Computed values

Sc2Pd2AgAu (Amm2, #38) / WC / volume: 17.3 Å3/atom
MgGaPd2 (Fm-3m) / HSE06 hybrid DFT / volume: 15.0 Å3/atom
indium oxide (In2O3) (P6_3/mmc, #194), under an applied pressure of 2 GPa / LC-ωPBE+SOC / volume: 12.9 Å3/atom [expt.: In2O3 (R-3c) at ambient pressure: volume = 12.61 Å³/atom (diffraction)]
gamma2′-AuCd / r2SCAN meta-GGA / volume: 18.8 Å3/atom [expt.: volume = 18.27 Å³/atom (diffraction)]
Pd4InGaAl4 (C2/m, #12), -1% [001] uniaxial strain / HSE06 hybrid DFT / volume: 16.7 Å3/atom
ScV5 (Cmmm, #65) / HSE03+SOC / volume: 14.7 Å3/atom
NiPt2Se6 (R-3, #148) / rVV10 / volume: 20.8 Å3/atom
Tl2PtF6 (Fm-3m) / HSE06 hybrid DFT / volume: 18.9 Å3/atom
Hf2PdSb3 (P-4m2, #115) / HSE06 hybrid DFT / volume: 22.0 Å3/atom
Ca4AsPF2 (Pmm2, #25) / SevenNet-l3i5 (machine-learned potential) / volume: 22.6 Å3/atom
Cu2SiS3 (Imm2, #44) / DFT (PBEsol) / volume: 17.1 Å3/atom
LaRhIn5 (P4/mmm, #123) / DFT (PBEsol) / volume: 23.5 Å3/atom
Bi8Te9S3 (Pm, #6) / vdW-DF2 / volume: 39.3 Å3/atom
alpha-NaAlO2 (R-3m) / DFT (PBEsol) / volume: 9.4 Å3/atom
Ta8AlGaGe2 (P422, #89), (001) plane strained biaxially by +1.2% / r2SCAN+SOC / volume: 17.0 Å3/atom
Ba2SrRuO6 (I4/m, #87) / PET-OMat-S (machine-learned potential) (remark: not the ground state) / volume: 16.0 Å3/atom